Calculated properties

compound	space group	system	theory	remark	result	measured
Al₂Ga₂PAs₃	Fmm2	neutral native As interstitial (Asᵢ), 40-site supercell, all Δμ = 0 relative to the elemental phases	HSE06	doubtful: it includes the strain energy of another functional's geometry	defect formation energy 4.01 eV	-
Au₅Pd₂Mg	Pbam	Cd replacing Au (CdAu) (site 3 of 3), site fraction 1/20	OFR2	-	electronic density of states near the Fermi level (within about 0.4 eV) 0.263 states/eV per atom	-
zircon-type scandium arsenate	I4₁/amd	Si replacing As (SiAs), 16.7% Si doping	r2SCAN	-	a 6.732 angstrom; c 6.120 angstrom; mean dopant–neighbour distance over the 4 closest atoms 1.628 angstrom; relative change in volume per atom -0.729 %	-
GaTi₃	-	(111) film, roughly 9 Å in thickness, outermost Ga sites occupied by Zn	PBEsol	-	vacuum work function 4.38 eV	-
(001) Ni₄Co surface	I4/m	film 5.2 angstroms in thickness	HSE06	doubtful: it includes the strain energy of another functional's geometry	γ_surf 1.68 J m-2	-
(110) ZnFe surface	P4/mmm	film 8.9 angstroms in thickness	HSE06	doubtful: it includes the strain energy of another functional's geometry	γ_surf 1.53 J m-2	-
Ni2Si	Pmmn	(010) surface, 9.4 Å film	r2SCAN+rVV10	-	γ_surf 2.41 J m-2	-
pyrite palladium pernitride	-	-	r2SCAN	doubtful: so small a gap may close between the k-points	computed energy band gap 0.06 eV	-
InAg₂	P-6m2	Zn replacing In (ZnIn) (site 1 of 3), site fraction 1/16	r2SCAN+SOC	doubtful: it includes the strain energy of another functional's geometry	energy of substitution -0.08 eV	-
perovskite-type Rh₃CeB	-	-	SevenNet-0 (machine-learned potential)	-	cell volume per atom 15.3 Å³ per atom	volume = 14.56 Å³/atom (diffraction)
(100) La₂CaO₂ surface	I4/mmm	film 8.2 angstroms in thickness	LDA	-	vacuum work function 2.52 eV	-
L12 Co₃Ti	-	Ga replacing Co (GaCo), site fraction 1/24	SevenNet-0 (machine-learned potential)	-	energy of substitution -0.56 eV	-